Task: estimate the a fit to the RPA's screening (on r²SCAN's bands) result for orthorhombic STeZn2 (Pmc21).
Answer: range-separation parameter of the model dielectric function 1.23 Å⁻¹

Q: What does r²SCAN give for ScSbTe (P4/nmm) (no spin)?
A: The density is 6.37 g/cc, the E_coh is 3.92 eV atom⁻¹ and the electronic DOS g(EF) is 0.18 per eV per atom.

Q: What does r²SCAN give for KAgO2 (Cmcm)?
A: The calculated band gap is 1.36 eV.

Task: estimate the r²SCAN+U result for rhombohedral AsCe5F8Te2 (R3m).
Answer: density 6.43 g/cc and signed distance to the hull of all other phases (positive above) -64 meV atom⁻¹

Q: What does optB86b-vdW give for rhombohedral BeIr2 (R-3m)?
A: The E_f is -0.15 eV atom⁻¹.

Q: What does r²SCAN+rVV10 give for NH4CdCl3-type rubidium tin triiodide?
A: The density is 4.71 g/cc, the signed distance to the hull of all other phases (positive above) is -15 meV atom⁻¹ and the E_coh is 2.76 eV atom⁻¹.

Task: estimate the r²SCAN result for tetragonal Li2O4ScY (I-4m2).
Answer: E_f -3.17 eV atom⁻¹

Task: estimate the r²SCAN+rVV10 result for monoclinic Al2K2O10Ti3 (C2/m).
Answer: V/N 11.6 Å³ per atom

Q: What does PBE give for cubic I (elemental iodine) (Im-3m)?
A: The E_f is 0.11 eV atom⁻¹.

Q: What does r²SCAN give for double perovskite strontium nickel tungstate (I4/m)?
A: The calculated band gap is 2.49 eV.
Measurements on it find an optical gap of 3.17 eV (from a Tauc plot for direct transitions, at room temperature, by diffuse reflectance, on a powder).

Q: What does r²SCAN give for tetragonal Ag4Cu2O8Sr (I4/mmm) (remark: the magnetic order is undecided)?
A: The net magnetic moment μ is 0.06 μB per atom.

Task: estimate the r²SCAN+U result for orthorhombic FeSbO4 (ferric antimonate) (Pmn21).
Answer: E_f -1.61 eV atom⁻¹

Task: estimate the r²SCAN result for Zr5ZnGe3 (P63/mcm).
Answer: density 7.24 g/cc, signed distance to the hull of all other phases (positive above) 44 meV atom⁻¹, E_coh 5.38 eV atom⁻¹ and electronic DOS g(EF) 0.64 per eV per atom

Q: What does r²SCAN give for orthorhombic NSiTm3 (Imma)?
A: The E_f is -1.09 eV atom⁻¹.

Q: What does r²SCAN+U give for cubic perovskite lanthanum cobaltate?
A: The density is 7.48 g/cc.
In the lab, LaCoO3 (perovskite, R-3c) shows a density of 7.3 g/cm³ (from unit-cell volume).

Q: What does r²SCAN give for CoFe2V3O8 (R-3m)?
A: The E_f is -2.12 eV atom⁻¹.